Calculated properties

Compound, Space group, System, Method, Remark, Formation energy from the elements [eV/atom], experiment
TiZn₂, Fd3̄m, started as Fd-3m, GGA-PBE, doubtful: it includes the strain energy of another functional's geometry, -0.2, -
Sr₂PNbO₆, P4/mmm, -, GGA-PBEsol, -, -2.5, -
Cd₄Se₃Te, P3m1, -, r2SCAN+D3(BJ)-ATM, -, -0.7, -
Ta₆C₅, C2/m, -, GGA-PBEsol, -, -0.7, -
yttrium monoaluminate, R3̄c, -, GGA-PBE, doubtful: it includes the strain energy of another functional's geometry, -3.3, "YAlO3 (perovskite, Pnma): formation enthalpy = -1813.4 kJ/mol (298 K)"
lithium cobalt(II) phosphate, R3̄, -, revPBE, doubtful: it includes the strain energy of another functional's geometry, -1.7, -
B20 RuGe, -, -, GGA-PBEsol, -, -0.3, -
Cd3Mg3S5Se, Cm, -, PET-OMat-S (machine-learned potential), -, -1.0, -
Sc₆InN₇, R3̄m, -, GGA-PBE, -, -1.6, -
Sn₅Si₃, P4̄3m, -, MACE-MPA-0 (machine-learned potential), -, 0.1, -
MnP-type nickel monogermanide, -, -, revPBE, doubtful: it includes the strain energy of another functional's geometry, -0.3, -
Al2SeS, R3m, -, DFT-LDA, -, -0.8, -
wurtzite MgSe, P63mc, -, WC, -, -1.2, MgSe (phase not stated): formation enthalpy = -65.2 kcal/mol (298 K)
D03 triiron aluminide, -, -, WC, doubtful: it includes the strain energy of another functional's geometry, -0.2, "formation enthalpy = -78 kJ/mol, or -0.202 eV/atom (assessed experimental data)"
Al₂TeSe, P6̄m2, -, rev-vdW-DF2, -, -0.5, -
Hf₃Nb₂S₁₀, I4/mmm, -, MACE-MPA-0 (machine-learned potential), -, -1.0, -
Rb₂Y₂S₃O, Pm, -, r²SCAN, -, -2.3, -
GePbCSn, Pmm2, -, r²SCAN, doubtful: it relaxed to a cell whose proportions differ from the given one's by over 8%, 0.8, -
GST-124, I4̄m2, -, GGA-PBE, doubtful: it includes the strain energy of another functional's geometry, 0.0, GeSb2Te4 (phase not stated): formation enthalpy = -92 kJ/mol
KNaH4N2, Pm, -, PET-OMat-S (machine-learned potential), -, -0.4, -
SrYGaO4, I4mm, -, GGA-PBE, -, -2.7, -
eta-Cu2In, P63/mmc, -, rev-vdW-DF2, -, 0.1, "formation enthalpy = -24 kJ/mol, or -0.0829 eV/atom (η)"
Nb₆WC₂O₅, P3m1, -, GGA-PBE, doubtful: it includes the strain energy of another functional's geometry, -1.2, -
Mg₄SSe₂Te, Cm, -, PET-OMAD-S (machine-learned potential), -, -1.2, -